First-principles data

cubic Ti6Fe7Cd16 [Fm-3m]; GGA-PBE; largest spin moment on one atom 2.650 μB
tetragonal Ag2VGeO5 [P4/nmm]; r²SCAN; largest spin moment on one atom 1.040 μB
FeScO3 [R32], on the lattice of FeGaO3; r²SCAN; largest spin moment on one atom 3.716 μB [lab value: unstrained FeScO3 (R3c): ordered moment 3.71 μB (for Fe, 5 K, neutron powder diffraction)]
orthorhombic ZrMnAl [Amm2]; GGA-PBE; largest spin moment on one atom 2.500 μB
monoclinic Cr2F5 [C2/c]; rSCAN; largest spin moment on one atom 2.919 μB [lab value: ordered moment 3.59 μB (for Cr, the larger of two sites', assigned to Cr²⁺, at 2 K, by neutron diffraction, on a powder)]
Sr2SnRuO6 [I4/m]; LAK; largest spin moment on one atom 1.502 μB
westerveldite (FeAs); GGA-PBEsol; largest spin moment on one atom 1.061 μB [lab value: ordered moment 0.5 μB (MnP type, for Fe, double-helical spin order)]
orthorhombic MgVB3O7 [Cmme]; r²SCAN; largest spin moment on one atom 1.860 μB
monoclinic RbScV2O7 [P2/c]; PBE+U; largest spin moment on one atom 0.000 μB
Mo4InSe8 [F-43m], -1.5% uniaxial strain along [110]; GGA-PBEsol (remark: doubtful: the cells may differ in a second way, such as a distortion that only some of them made, so their differences needn't come from the stated change); largest spin moment on one atom 0.188 μB; energy relative to the unstrained cell -1.707 meV/atom; uniaxial stress, positive in tension -0.679 GPa
NbMoO5 [Amm2], +2% biaxial strain in the (010) plane; GGA-PBEsol (remark: doubtful); largest spin moment on one atom 0.000 μB; energy relative to the unstrained cell 12.23 meV/atom
tetragonal RbCuAlN2 [P-4m2], +1% (001) biaxial strain; HSEsol; largest spin moment on one atom 0.545 μB